First-principles data

formula; symmetry; system; theory; remark; result; lab value
V3Cr; Immm; -; r²SCAN; -; "density of states N(E) averaged over approximately EF ± 0.2 eV 1.177 states/eV per atom; Fermi-surface average of vF 3.368 10⁵ m/s"; -
yttrium hafnate; C2/m, no. 12; -; HSE; -; average nearest-neighbor distance at the 6-coordinate Y site 2.285 Å; -
Cu5 Se1 Zn1; P4/mmm, no. 123; at the lattice parameters of Ni₅ZnSe; HSEsol; -; density of states N(E) averaged over approximately EF ± 0.2 eV 0.189 states/eV per atom; -
Ge1 Ir1 Mo1; F-43m, no. 216; -; GGA-PBEsol; -; "c44 76.65 GPa; free-carrier plasma energy averaged over all directions 4.586 eV; ρ × λ (directional average) 9.557 10⁻¹⁶ Ω m²; VRH Poisson's ratio 0.372; longitudinal wave velocity of the polycrystalline aggregate 5.067 km s⁻¹; polycrystalline shear wave velocity 2.286 km s⁻¹"; -
Cr4 N1; Cmmm, no. 65; at a pressure of 2.5 GPa; GGA-PBEsol; without LO-TO splitting; ω_max(Γ) 668 cm^-1; -
barium disulfide; Immm, no. 71; -; GAM; -; V/N 31.7 Å^3/atom; BaS2 (C2/c): volume 29.04 Å³/atom (diffraction)
SnTaNbO6; Cm; -0.5% biaxial strain in the (001) plane; HSE; -; V/N 15.0 Å^3/atom; -
BaGa2O4; P6322; -; MVS; doubtful; hole effective mass (harmonic mean over directions) 1.030 mₑ; -
HfPd5; Cmmm; -; HSE; -; V/N 15.6 Å^3/atom; -
lutetium oxyfluoride; Pnma, no. 62; -; GGA-PBEsol; -; "volumetric mass density 9.065 g/cc; ⟨dNN⟩ 2.217 Å; lattice parameter along the a axis 7.520 Å; cell length b 3.606 Å; c 5.674 Å; average nearest-neighbor distance at the 7-coordinate Lu site 2.249 Å"; -
S; Cmme; -; BEEF-vdW; -; V/N 29.0 Å^3/atom; S (Fddd): volume 25.32 Å³/atom (diffraction)
TiMo2Ga9; Fmmm; on the lattice of TiMo2Al9; DFT-LDA; -; density of states N(E) averaged over approximately EF ± 0.4 eV 0.430 states/eV per atom; -